1. IrO2 (space group P42/mnm), (001) surface, 9.5 Å film: DFT-PBE electron work function 4.8 eV
2. SnHfO₄ (space group Pmma, orthorhombic), nitrogen incorporated on the oxygen sublattice (N_O) (next to 1 Hf and 1 Sn), 12.5% N doping: revTPSS (remark: doubtful) calculated widest gap in the density of states around E_F 1.366 eV
3. NbLaBa₂O₆ (space group C2/m, monoclinic), (010) face, film 6.1 angstroms in thickness: DFT-PBE mean nearest-neighbor separation 2.147 angstrom, slab thickness d between the centres of the outermost atoms 5.019 angstrom, shortest nearest-neighbor distance 1.840 angstrom
4. α-titanium (space group P6₃/mmc, hexagonal), (112̄0) face, film 5.9 angstroms in thickness: PET-OMat-S (machine-learned potential) γ_surf 1.8 J/m2; vs experiment: Ti (P63/mmc): mean surface energy 1.7 J/m²
5. zirconium titanate (ZrTiO₄) (space group Pmc2₁, orthorhombic): WC V/N 18 Å^3/atom
6. LiAgO (space group P-42m), Pd substituting for Li, 1 in 8: DFT-HSE06 (remark: doubtful) cell spin magnetic moment 0.000 μB, largest local magnetic moment (spin contribution) 0.000 μB
7. Zr₂HfCN₂ (space group Imm2, orthorhombic), (010) face, film 6.9 angstroms in thickness: DFT-PBEsol D(E) averaged from about 0.2 eV below to about 0.2 eV above E_F 0.304 states/eV per atom
8. gold (Au), (111) face, film 14.4 angstroms in thickness: DFT-r2SCAN D(E) averaged from about 0.2 eV below to about 0.2 eV above E_F 0.281 states/eV per atom
9. MnC₂O₆ (space group P2₁/c, monoclinic): r2SCAN+rVV10 net magnetization 0.3 μB/atom
10. Al₂GaN₃ (space group Imm2, orthorhombic), (010) face, film 18.7 angstroms in thickness: DFT-PBEsol calculated E_gap 2.4 eV; vs experiment: Al2GaN3 (alloy, P63mc): band gap 4.87 eV (film, optical transmittance and reflectance)
11. Sb₃AlGa₂P₂As₄ (space group Cm, monoclinic): HSE06+D3(BJ) (remark: doubtful: it includes the strain energy of another functional's geometry) excess enthalpy over a mechanical mixture of Cm Sb₃Ga₃P₂As₄ and Cm Sb₃Al₃P₂As₄ 1.768 meV atom⁻¹
12. Nb₅C₂N₃ (space group P6̄m2, hexagonal), silicon incorporated on the carbon sublattice (Si_C), site fraction 1/8: DFT-PBEsol lattice constant a 2.991 angstrom, c-axis lattice parameter 14.41 angstrom, mean dopant–neighbour distance over the 6 closest atoms 2.383 angstrom, ΔV_atom/V_atom 2.484 %
13. Hf3ZrO8 (space group P-4m2), neutral F interstitial, 48-atom cell: DFT (LDA) largest displacement of a host atom 0.230 angstrom
14. SnPtSSe3 (space group Pm): DFT-HSE06 (remark: doubtful: the step to a band edge, which was taken from another method's bands, may not hold here) calculated minimum direct energy gap 0.626 eV
15. Si₄Ge₂CSn (space group Pm, monoclinic): GFN1-xTB (tight binding) V/N 21 Å^3/atom
16. NbTaN₂ (space group P6̄m2, hexagonal): DFT-PBE softest optical mode frequency at q = 0 (negative if unstable) 144.1 cm-1